## rock-salt ZnO in Fm-3m
PBEsol+D3(BJ) results
atomic volume: 9.4 Å^3/atom
lab value: ZnO (P63mc): volume 11.90 Å³/atom (293 K, diffraction)

## Cd3Mg2ZnS4Se2 in P3m1
SevenNet-0 (machine-learned potential) results
atomic volume: 25.4 Å^3/atom

## Ti3CN2 in P-3m1, No. 164
PBE results
atomic volume: 9.8 Å^3/atom

## Sb in Im-3m, No. 229
PET-OMAD-S (machine-learned potential) results
atomic volume: 25.9 Å^3/atom
lab value: Sb (R-3m): volume 30.20 Å³/atom (diffraction)

## BiSbTe3 in P21/m, No. 11
r²SCAN+D3(BJ) results
atomic volume: 34.0 Å^3/atom

## Pt4GeSi3 in Pm, No. 6
PET-OMat-S (machine-learned potential) results
atomic volume: 15.7 Å^3/atom

## stishovite (SiO2) in P42/mnm
MACE-MPA-0 (machine-learned potential) results
atomic volume: 8.1 Å^3/atom
lab value: volume 7.77 Å³/atom (300 K, diffraction)

## Mg2H2O3 in P-3m1
optB88-vdW results
atomic volume: 8.7 Å^3/atom

## Cd2MgS3 in P3m1
PBEsol results
atomic volume: 24.0 Å^3/atom

## CoNiAl2 in P4/mmm, No. 123
SevenNet-0 (machine-learned potential) results
atomic volume: 11.9 Å^3/atom

## Pt2GeSi in Pm, No. 6
PET-OMat-S (machine-learned potential) results
atomic volume: 16.1 Å^3/atom

## hcp Al in P63/mmc
MACE-MPA-0 (machine-learned potential) results
atomic volume: 16.5 Å^3/atom
lab value: Al (Fm-3m): volume 16.41 Å³/atom (diffraction)

## Sn3GeS6Se2 in P1, No. 1
r²SCAN+D3(BJ) results
atomic volume: 27.3 Å^3/atom

## MgZrSb2 in R-3m, No. 166
PET-MAD-S 1.6 (machine-learned potential) results
atomic volume: 26.1 Å^3/atom

## Ni in Fm-3m
PBEsol results
atomic volume: 10.4 Å^3/atom
lab value: volume 10.94 Å³/atom (diffraction)

## Al3Ga3AsP5 in Cm
PBEsol results
atomic volume: 20.7 Å^3/atom

## InBAs2 in R3m, No. 160
MACE-MPA-0 (machine-learned potential) results
atomic volume: 21.8 Å^3/atom

## In3GaP2As2 in Fmm2, No. 42
PBE results
atomic volume: 26.4 Å^3/atom

## Al2PAs in R3m, No. 160
r2SCAN results
atomic volume: 21.6 Å^3/atom

## Y2Al3GaN6 in P1, No. 1
PET-OMat-S (machine-learned potential) results
atomic volume: 12.8 Å^3/atom

## Fe8CN in Fm-3m, No. 225
PBE results
atomic volume: 10.9 Å^3/atom

## AuSn4 in Ccce, No. 68
LDA results
atomic volume: 24.1 Å^3/atom
lab value: AuSn4 (Aea2): volume 24.84 Å³/atom (diffraction)

## Ta3WO8 in C2/m, No. 12
PBE results
atomic volume: 11.8 Å^3/atom

## Li4Cu2AgAl in R-3m, No. 166
PET-OMat-S (machine-learned potential) results
atomic volume: 14.0 Å^3/atom